PBE+D3(BJ) predicts that SnPt2SSe5 (Cm) has a lattice constant a of 19.53 Å, a lattice constant b of 3.765 Å, a lattice constant c of 5.190 Å, a density of 8.143 g/cm³, a mean distance to the nearest neighbour of 2.512 Å and a β of the conventional cell of 90.36 °.

r²SCAN gives a (100) slab of GaAlS3 (C2/m) (22.7 Å thick film) an ionization energy of 6.46 eV.

PBE0@PBE predicts that a sheet of Bi2Sb2S3Te3 (Cm) (1 layer) has a calculated smallest direct gap of 2.286 eV.

MACE-MPA-0 (machine-learned potential) predicts that BaSr2Ti2SnO9 (P3m1) has an elastic Debye temperature of 574.1 K.

PBE gives Cu substituting for Zn (site 1 of 2) in Mg2Zn3O5 (R-3m) (11.1% Cu) a calculated widest gap near the Fermi level of 0.652 eV and a calculated gap between filled and empty levels of 0.652 eV. When Zn0.6Mg0.4O (alloy, wurtzite, P63mc) is measured, the optical gap is 4.35 eV (film, 298 K, approximate, excitonic absorption edge, barrier layers, optical transmittance).

r²SCAN gives Re2N (P6_3/mmc) a density of states within about 0.4 eV of the Fermi level of 0.366 states/eV per atom.

PBE+D3(BJ) predicts that Cs2InBiBr5Cl (I4mm) (remark: doubtful: it includes the strain energy of another functional's geometry) has an energy of formation of -1.43 eV/atom.

rev-vdW-DF2 predicts that substitutional Bi on the Mo site (BiMo) in ZrMoS4 (P-6m2) (substituted fraction x = 1/4) has a density of states within about 0.4 eV of the Fermi level of 0.405 states/eV per atom.

PBE gives substitutional As on the S site (AsS) in a sheet of WS2 (tungsten disulfide) (4.17% As doping) a height between the outermost atoms of 3.401 Å, a mean distance from the doped site to its 3 nearest neighbours of 2.587 Å and a change in area per atom of 0.120 %.

HSE06 predicts that a (11-20) slab of HgZnSSe (P3m1) (8.1 Å thick film) has an electron affinity of 4.03 eV.

PBE0@PBE predicts that ordered Mg0.5Zn0.5O (P-4m2) has a calculated band gap of 4.49 eV. As measured, Mg0.5Zn0.5O (alloy) has a band gap of 4.5 eV (film).

LAK gives substitutional Fe on the W site (FeW) (next to 6 S) in a sheet of W2MoS4Se2 (25% Fe doping) an ionization energy of 5.23 eV.

LDA predicts that a (001) slab of WMo2 (Cmcm) (6.7 Å thick film) has a work function of 4.69 eV.

MACE-MPA-0 (machine-learned potential) gives ZnO (zinc oxide) a volume of 12.4 Å³/atom. In experiments on it, the volume is 11.90 Å³/atom (293 K, diffraction).

HSE03 predicts that a (001) slab of rock-salt scandium nitride (Fm-3m) (15.8 Å thick film) has an electron affinity of 3.25 eV.

revPBE gives a (010) slab of CdIn (Cmmm) (11.8 Å thick film) a work function of 3.86 eV.

PET-OMAD-S (machine-learned potential) gives a (110) slab of TiPtSi (F-43m) (8.3 Å thick film) a surface energy of 2.19 J/m2.

PBEsol gives hexagonal yttrium disilicide a lattice constant a of 4.072 Å and a lattice constant c of 3.890 Å. Experiment gives it a = 3.85, c = 4.14 Å (diffraction).

HSE06@PBE predicts that the (100) surface of ZnSO4 (I-4) (10.0 Å film) has an electron affinity of 3.56 eV.

PBEsol predicts that BeGeAsP (Pm) has a density of states within about 0.4 eV of the Fermi level of 0.071 states/eV per atom.

PBE gives a (11-20) slab of FeNi (P-6m2) (8.8 Å thick film) a mean distance to the nearest neighbour of 2.454 Å, a distance between the film's outermost nuclei of 7.470 Å and a shortest distance between two atoms of 2.438 Å.

HSE06 gives Hf2ZrSnO8 (I-42m) a calculated band gap of 5.36 eV.

MACE-MPA-0 (machine-learned potential) predicts that NiCr2Te4 (C2/m) has an energy of formation of -0.19 eV/atom.

PBEsol gives Sc3CdAg2Sn3 (Amm2) an energy of mixing from ScAgSn and ScCdSn in the P-62m structure of -4.401 meV/atom.